| compound | symmetry | case | functional | theoretical bandgap [eV] | observed |
|---|---|---|---|---|---|
| HgS | P42/mnm | (110) surface, 12.7 Å film | HSE06 hybrid DFT | 1.29 | bulk HgS (P3221): band gap = 2.27 eV (roughly, an optical gap, at an unstated temperature) |
| Sc2InS | R3m, rhombohedral | (11-20) facet, 7.0 Å film | DFT (PBEsol) | 0.00 | - |
| CsCl-type neptunium arsenide | Pm-3m, cubic | - | HSE06 hybrid DFT | 0.00 | - |
| gold | R-3m, rhombohedral | (0001) facet, 21.4 Å film | rev-vdW-DF2 | 0.00 | bulk Au (phase not stated): band gap = 0 eV (a metal, no gap) |
| Ag8P | I4/mmm, tetragonal | (110) facet, 12.1 Å film | HSE12s | 0.00 | - |
| MnCuGa | P-62m | - | HSE06 hybrid DFT | 0.00 | - |
| LaYO2 | - | film, in (11-20) orientation,, about 13 Å thick (on the ordered crystal's own axes), with Lu for the outermost La | r2SCAN meta-GGA | 0.00 | - |
| CaCo4In6 | I-42m | (001) surface, 14.3 Å film | DFT (PBEsol) | 0.00 | - |
| RbVN2 | I-42d, tetragonal | - | HSE06 hybrid DFT | 1.37 | - |
| BaPbSrCaTe4 | P2/m, monoclinic | - | TM | 1.91 | - |
| Cs4RbNaAs2 | Amm2, orthorhombic | - | DFT (PBEsol) | 0.00 | - |
| Zn3Se2Te | P6_3mc, hexagonal | (10-10) facet, 3.5 Å film | DFT-LDA | 2.16 | - |